| compound | space group | system | functional | remark | result | measured |
|---|---|---|---|---|---|---|
| Mg$_6$AuAg | I4/mmm, No. 139 | - | PBE+D4 | doubtful: it includes the strain energy of another functional's geometry | energy measured from that of the P4/mmm ordering with an unlike-pair fraction of 33% 2.816 meV atom⁻¹ | - |
| HfWN$_2$ | P$\bar{3}$m1, No. 164 | under biaxial strain of +1% in the (10$\bar{1}$0) plane, other dimensions fixed | DFT (PBEsol) | - | avg. NN distance r$_{NN}$ 2.222 angstrom; distance from tungsten to the closest atom in its first coordination shell 2.203 angstrom; distance from W to its farthest first-shell neighbor 2.204 angstrom | - |
| ordered MgS$_{0.5}$Se$_{0.5}$ | P$\bar{4}$m2, No. 115 | [110] axis strained uniaxially by -0.5% | DFT (PBEsol) | - | atomic volume 24 Å^3/atom | - |
| TiSiO$_4$ | P2, No. 3 | - | rigid-ion Morse (force field) | - | atomic volume 16 Å^3/atom | - |
| ordered Hf$_{1.5}$Zr$_{0.5}$N | Amm2, No. 38 | ε$_{biax}$ = -1% in the (001) plane | DFT (PBE) | - | atomic volume 15 Å^3/atom | - |
| NiCu$_2$Al | P2/m, No. 10 | ε$_{biax}$ = -0.5% in the (001) plane | DFT-LDA | - | calculated E$_{gap}$ 0.0 eV | - |
| K2CuAs | Cmcm | - | DFT (PBE) | - | distance from Cu to its farthest first-shell neighbor 2.357 angstrom | - |
| MgZnO2 | P3m1 | +1% biaxial strain in the (10-10) plane | PBE+D3 | - | m$_e$* 0.25 mₑ | - |
| YSc$_2$InN$_4$ | I4/mmm, No. 139 | - | DFT (PBEsol) | without LO-TO splitting | ω$_{max}$(Γ) 540 cm^-1 | - |
| Fe$_2$Ni$_5$ | C2/m, No. 12 | - | DFT (PBEsol) | - | net spin moment 1.2 μ_B/atom | - |
| GaAlNAs | P3m1, No. 156 | in the unit cell of GaAlNP | DFT (PBEsol) | doubtful: differences from other cells or methods may come from unequal k-meshes, smearings or other settings | lowest optical phonon frequency at Γ (imaginary shown as negative) 74.51 cm^-1 | - |
| ordered GaTe$_{0.25}$Se$_{0.75}$ | P3m1, No. 156 | ε$_{biax}$ = -3% in the (0001) plane | RPBE+D3 | - | atomic volume 26 Å^3/atom | - |
| ordered Sn$_{0.5}$Ge$_{0.25}$Si$_{0.25}$ | R3m, No. 160 | ε$_{biax}$ = +2.4% in the (0001) plane | DFT-LDA | - | atomic volume 28 Å^3/atom | - |
| Cu3Au-type ZnPt$_3$ | - | - | DFT (PBE) | - | density of states N(E) averaged over approximately E$_F$ ± 0.2 eV 0.857 states/eV per atom; Fermi velocity averaged over the Fermi surface 4.461 10⁵ m/s | - |
| PdAu3 | I4/mmm | +1.5% uniaxial strain along [001] | vdW-DF-cx | - | density of states N(E) averaged over approximately E$_F$ ± 0.2 eV 0.334 states/eV per atom; Fermi velocity averaged over the Fermi surface 8.975 10⁵ m/s | - |
| ordered GaAs$_{0.75}$Sb$_{0.25}$ | Amm2, No. 38 | - | PBE+D3 | - | atomic volume 25 Å^3/atom | - |
| zinc-blende GaBi | F-43m | at 1 GPa | rSCAN | - | atomic volume 32 Å^3/atom | - |
| ZnSiN2 | P3m1 | +0.5% uniaxial strain along [0001] | DFT (PBEsol) | - | strain-induced change in total energy 0.273 meV atom⁻¹; uniaxial stress (tension positive) 1.806 GPa | - |
| ordered Ge$_{0.6}$Si$_{0.4}$ | R3m, No. 160 | - | DFT (PBE) | - | formation energy per atom 0.0 eV atom⁻¹ | - |
| LiAlO2 | P41212 | -0.8% biaxial strain in the (001) plane | rigid-ion Morse (force field) | - | strain-induced change in total energy 0.417 meV atom⁻¹; average in-plane normal stress (+ tensile, − compressive) -0.814 GPa | - |
| AlB$_3$N$_4$ | Imm2, No. 44 | - | HSE06@PBE | - | calculated minimum vertical band gap 4.253 eV | - |
| Hf5CuSn3 | P63/mcm | - | DFT (PBE) | - | calculated E$_{gap}$ 0.0 eV | - |
| NaBiZr2O6 | Fm-3m | - | MACE-MPA-0 (machine-learned potential) | - | v$_L$ (polycrystal) 6.454 km/s; v$_t$ (polycrystal) 3.251 km/s; θ$_D$ from the mean sound velocity 446.0 K | - |
| Be2RuPt | P4/mmm | at 4 GPa | DFT (PBEsol) | - | atomic volume 11 Å^3/atom | - |
| B20 CoSi | P2$_1$3, No. 198 | [001] axis strained uniaxially by -1% | GFN1-xTB (tight binding) | without LO-TO splitting | ω$_{max}$(Γ) 420 cm^-1 | unstrained CoSi (B20 cubic, P213): highest zone-centre phonon = 423.4 cm⁻¹ (single crystal, 40 K, inelastic neutron scattering) |
| ZrCu | P4/nmm, No. 129 | - | MACE-MPA-0 (machine-learned potential) | - | atomic volume 18 Å^3/atom | - |
| CaMnO$_3$ | P6$_3$/mmc, No. 194 | - | DFT-LDA | not the ground state | atomic volume 10 Å^3/atom | - |
| ordered Mg$_{0.25}$Zn$_{0.75}$O | P3m1, No. 156 | ε$_{biax}$ = -1.6% in the (0001) plane | GW (G0W0@PBEsol) | - | calculated E$_{gap}$ 2.5 eV | Mg0.25Zn0.75O (alloy, P63mc): band gap = 3.83 eV (film, optical absorption) |
| BiF5 | I4/m | - | DFT-LDA | doubtful: it relaxed to a cell whose proportions differ from the given one's by over 8% | atomic volume 13 Å^3/atom | volume = 15.26 Å³/atom (diffraction) |
| Pb$_2$AlTaO$_6$ | P4/mmm, No. 123 | - | DFT (r2SCAN) | - | hole effective mass (harmonic mean over directions) 0.507 mₑ | - |
| In$_2$GaP$_3$ | P3m1, No. 156 | under uniaxial strain of +1.5% in the [0001] direction, other dimensions fixed | DFT-LDA | - | m$_e$* 0.05 mₑ | - |
| TiS$_3$ | P2$_1$/m, No. 11 | - | r2SCAN+D3(BJ) | - | calculated minimum vertical band gap 0.542 eV | band gap = 1.3 eV |